A two-dimensional (2D) nanosheet of MoTe2 (space group P63mc, hexagonal) (2 monolayers) was studied in DFT-r2SCAN, where its EA equals 3.9 eV. In the lab, MoTe2 (P63/mmc) shows an electron affinity of 4.14 eV (film, 5.6 nm, UPS valence edge combined with the Tauc gap).